Simulation summary

Q: What does PET-OMat-S (machine-learned potential) give for VNb₃P₄ (space group Pmm2, No. 25)?
A: The formation energy is -0.91 eV/atom.

Q: What does MACE-MPA-0 (machine-learned potential) give for MgCdZn₂O₄ (space group Pm, No. 6)?
A: The formation energy is -1.72 eV/atom.

Task: estimate the DFT-PBEsol result for ZrW₃Si₄ (space group Pmm2, No. 25).
Answer: formation energy -0.19 eV/atom

Task: estimate the PBE+U result for RbSr₂V₃O₁₀ (space group P4/mmm, No. 123).
Answer: formation energy -2.67 eV/atom

Q: What does PBE+D3(BJ) give for Pt2Mo2Se5Te3 (space group P3m1)?
A: The formation energy is -0.22 eV/atom.

Experiment gives PtSi (Pnma) a formation enthalpy of -120 kJ/mol, or -0.62 eV/atom (298.15 K).
Task: estimate the DFT-PBEsol result for orthorhombic PtSi (space group Pnma) (remark: doubtful: it includes the strain energy of another functional's geometry).
Answer: formation energy -0.71 eV/atom

Q: What does DFT-PBEsol give for Li₄AgInSi₂ (space group R3̄m, No. 166)?
A: The formation energy is -0.16 eV/atom.

Task: estimate the DFT (LDA) result for CoSnSb₂ (space group R3m, No. 160).
Answer: formation energy 0.24 eV/atom

Q: What does MACE-MPA-0 (machine-learned potential) give for SnGe₃Se₂Te₂ (space group C2/m, No. 12)?
A: The formation energy is -0.19 eV/atom.

Task: estimate the MACE-MPA-0 (machine-learned potential) result for Mn₂HgS₃ (space group P3m1, No. 156).
Answer: formation energy -0.40 eV/atom

In experiments on HfCl3 (phase not stated), the formation enthalpy is -195 kcal/mol (298 K).
Q: What does PET-OMAD-S (machine-learned potential) give for HfCl₃ (space group P3̄1m, No. 162) (remark: doubtful: it includes the strain energy of another functional's geometry)?
A: The formation energy is -1.71 eV/atom.

Q: What does DFT-PBE give for GePt₃S₄ (space group Pmmm, No. 47) (remark: doubtful: it includes the strain energy of another functional's geometry)?
A: The formation energy is -0.24 eV/atom.

Task: estimate the DFT-PBE result for Zr₄Mo₅Fe₃ (space group C2/m, No. 12).
Answer: formation energy -0.13 eV/atom

Q: What does DFT-PBE give for ilmenite-type CdSnO₃ (remark: doubtful: it includes the strain energy of another functional's geometry)?
A: The formation energy is -1.31 eV/atom.

Q: What does DFT-PBEsol give for Mg₂SeSO₈ (space group Amm2, No. 38)?
A: The formation energy is -1.74 eV/atom.

Task: estimate the MACE-MPA-0+D3(BJ) (machine-learned potential) result for MgAl2S2Se2 (space group R-3m).
Answer: formation energy -1.16 eV/atom

Q: What does rSCAN give for TaSi5C3Ge3 (space group P3m1) (remark: doubtful: it includes the strain energy of another functional's geometry)?
A: The formation energy is 0.22 eV/atom.

Task: estimate the r²SCAN+rVV10 result for La2ScAl3O9 (space group P-3m1) (remark: doubtful: it includes the strain energy of another functional's geometry).
Answer: formation energy -3.58 eV/atom

Task: estimate the DFT-PBEsol result for MnCoNi₂ (space group Pmmm, No. 47).
Answer: formation energy 0.01 eV/atom

Task: estimate the DFT-PBE result for MoNb2N3 (space group C2/m) (remark: doubtful: it includes the strain energy of another functional's geometry).
Answer: formation energy -0.70 eV/atom

Q: What does DFT-r2SCAN give for Nb₂Si₃C₃Sn₂ (space group P3m1, No. 156) (remark: doubtful: it includes the strain energy of another functional's geometry)?
A: The formation energy is 0.35 eV/atom.

Experimentally, AlCu (C2/m) has a formation enthalpy of -9.8 kcal/mol (298 K).
Task: estimate the rSCAN result for AlCu (space group P4/nmm, No. 129) (remark: doubtful: it includes the strain energy of another functional's geometry).
Answer: formation energy -0.14 eV/atom

Task: estimate the DFT (LDA) result for KAlF4 (space group I-4m2) (remark: doubtful: it includes the strain energy of another functional's geometry).
Answer: formation energy -3.42 eV/atom

Q: What does rVV10 give for GeBi₂Sb₂Te₇ (space group P3m1, No. 156)?
A: The formation energy is -0.16 eV/atom.

When SiC (P63mc) is measured, the formation enthalpy is -0.338 eV/atom (6H, 298 K).
Task: estimate the LAK result for moissanite-6H (SiC) (initial space group P63mc) (remark: doubtful: it includes the strain energy of another functional's geometry).
Answer: formation energy -0.30 eV/atom

Q: What does SevenNet-0 (machine-learned potential) give for Hf₂ZrGeO₈ (space group C2/m, No. 12) (remark: doubtful: it relaxed to a cell whose proportions differ from the given one's by over 8%)?
A: The formation energy is -2.84 eV/atom.

Task: estimate the PBE+U result for CsRb₂NiF₅ (space group P4/mbm, No. 127).
Answer: formation energy -2.62 eV/atom

Q: What does DFT (LDA) give for LaAlPAs (space group P3m1, No. 156)?
A: The formation energy is -0.53 eV/atom.

Task: estimate the DFT-r2SCAN result for Ta₂Br (space group C2/m, No. 12).
Answer: formation energy 0.12 eV/atom

Q: What does LAK give for WNbO₄ (space group Cmmm, No. 65) (remark: doubtful: it includes the strain energy of another functional's geometry)?
A: The formation energy is -2.41 eV/atom.

Task: estimate the DFT-PBEsol result for GaAl5N6 (space group Pm).
Answer: formation energy -1.35 eV/atom

Task: estimate the LAK result for PtCoNi₆ (space group P4/mmm, No. 123) (remark: doubtful: it includes the strain energy of another functional's geometry).
Answer: formation energy -0.02 eV/atom